DFT results

Crystal & Symmetry & Case & Method & Remark & Result & experiment \\
\hline
hexagonal SrPtSb & P$\bar{6}$m2 & - & r²SCAN+rVV10 & - & modulus of rigidity (G) 29 GPa; elastic modulus (E) 76 GPa & - \\
dolomite-type SrSn(BO3)2 & R-3 & - & HSE & - & calculated smallest direct gap 6.37 eV; calculated band gap with SOC 5.85 eV & - \\
monoclinic ZrRhIr$_2$Au$_2$ & C2/m & - & LDA & - & bulk modulus B 249 GPa & - \\
SrTiN2 & P4/nmm & (001) surface, slab: large & RPBE & - & RPBE ΔE$_{ads}$(*C) 2.96 eV & - \\
monoclinic Sc$_4$GeTe$_4$ & C2/m & - & r²SCAN+rVV10 & - & ρ 5.30 g/cm³; signed distance to the hull of all other phases (positive above) 3 meV/atom; cohesive energy 4.78 eV atom⁻¹; D(E$_F$) 0.09 per eV per atom & - \\
tetragonal CaLaN$_3$ & I4$_1$md & (210) face & r²SCAN & - & surface energy 0.84 J m-2 & - \\
eta-Hf3N2 & R-3m & (01-15) surface & r²SCAN & on (01−15), next to Hf & dissociation barrier of adsorbed H$_2$O (r2SCAN) 0.20 eV; energy of the H$_2$O dissociation transition state with the r2SCAN functional -0.67 eV; final-state energy for H$_2$O dissociation onto adjacent sites (r2SCAN) -3.99 eV & - \\
LiSrAs & P-6m2 & - & r²SCAN & - & mean atomic volume 24.1 Å^3/atom & LiSrAs (Pnma): volume = 23.13 Å³/atom (295 K, diffraction) \\
monoclinic Ti$_7$O$_{13}$ & C2/m & (101) face & r²SCAN & - & E$_{vac}$ − E$_F$ 4.28 eV & - \\
cubic ZrTc$_2$ & Fd$\bar{3}$m & - & r²SCAN & - & mean atomic volume 17.0 Å^3/atom & ZrTc2 (P63/mmc): volume = 17.01 Å³/atom (diffraction) \\
orthorhombic UNi$_2$Zn$_3$ & Imm2 & (101) face & RPBE & on the Zn side of (101), nearest to U and Zn, at a higher saddle than the lowest, with the bond at 1.19 Å & RPBE transition-state energy for N$_2$ dissociation 1.19 eV & - \\
rhombohedral Pb$_3$CuRu$_4$O$_{14}$ & R$\bar{3}$m & - & r²SCAN & - & ρ 8.22 g/cm³; signed distance to the hull of all other phases (positive above) 23 meV/atom; cohesive energy 4.66 eV atom⁻¹; D(E$_F$) 0.30 per eV per atom & - \\